Computed values

TaNbP2 (P3m1); LDA; average volume per atom: 18.5 Å3/atom
shandite-type Ni$_{3}$Sn$_{2}$S$_{2}$, at p = 10 GPa; LDA; average volume per atom: 14.1 Å3/atom; vs observed: Ni3Sn2S2 (R-3m) at ambient pressure: volume = 16.19 Å³/atom (diffraction)
spinel Sn3N4 (Fd-3m); r2SCAN; average volume per atom: 13.2 Å3/atom
tetragonal ordered GaSb$_{0.5}$As$_{0.5}$ (P-4m2), (100) in-plane biaxial strain of +1.5%; MACE-MPA-0 (machine-learned potential); average volume per atom: 27.2 Å3/atom
cubic PtAg$_{3}$ (Pm-3m), (001) in-plane biaxial strain of +0.75%; EAM (force field); average volume per atom: 16.0 Å3/atom
Ag6MnO5 (Cmcm); PBE+U; average volume per atom: 14.5 Å3/atom
Ca3SiS (P3m1), at 2 GPa; PBE; average volume per atom: 26.6 Å3/atom
RuCu2Al6 (I4/mmm), -1.5% biaxial strain in the (001) plane; PBEsol; average volume per atom: 15.8 Å3/atom
cubic W$_{3}$Re (Pm-3n), (001) in-plane biaxial strain of -3%; EAM (force field); average volume per atom: 15.0 Å3/atom
trigonal WTiSe$_{2}$Te$_{2}$ (P3m1); rev-vdW-DF2; average volume per atom: 23.6 Å3/atom
cubic Laves phase LuFe$_{2}$, ferromagnetic (001) sheets with alternating magnetization; PBE; average volume per atom: 14.9 Å3/atom
high quartz (silicon dioxide), (0001) in-plane biaxial strain of +1.2%; SevenNet-0 (machine-learned potential); average volume per atom: 14.1 Å3/atom; vs observed: unstrained SiO2 (P6222): volume = 13.23 Å³/atom (diffraction)
rhombohedral TiVC$_{2}$ (R-3m); PBE; average volume per atom: 9.5 Å3/atom
trigonal InGe$_{2}$SbTe$_{5}$ (P3m1); rev-vdW-DF2; average volume per atom: 29.6 Å3/atom
monoclinic Ga$_{6}$AlAs$_{6}$Sb (Cm), (001) in-plane biaxial strain of +0.8%; GFN1-xTB (tight binding); average volume per atom: 24.6 Å3/atom
In2Al3NP4 (R3m), at 6 GPa; PBEsol; average volume per atom: 18.9 Å3/atom
orthorhombic CoNi$_{2}$Si$_{6}$ (Immm), uniaxial strain ε = +1.5% along [100]; MACE-MPA-0 (machine-learned potential); average volume per atom: 13.3 Å3/atom
α-quartz GeO2 (P3221); SCAN; average volume per atom: 13.4 Å3/atom; vs observed: volume = 13.54 Å³/atom (298 K, diffraction)
LaCrGe2 (Cmcm); PBEsol; average volume per atom: 20.7 Å3/atom
BiGa (Fm-3m); vdW-DF-C09; average volume per atom: 26.4 Å3/atom
trigonal ZrNb$_{2}$CN$_{2}$ (P-3m1); PBE; average volume per atom: 11.4 Å3/atom
cubic PbGa (Pm-3m); optB86b-vdW; average volume per atom: 25.2 Å3/atom
cubic AgLi$_{2}$Sb (Fm-3m); MACE-MPA-0 (machine-learned potential); average volume per atom: 17.6 Å3/atom; vs observed: AgLi2Sb (F-43m): volume = 17.83 Å³/atom (diffraction)
LaGa2 (P6/mmm); revTPSS; average volume per atom: 23.1 Å3/atom; vs observed: volume = 23.72 Å³/atom (293 K, diffraction)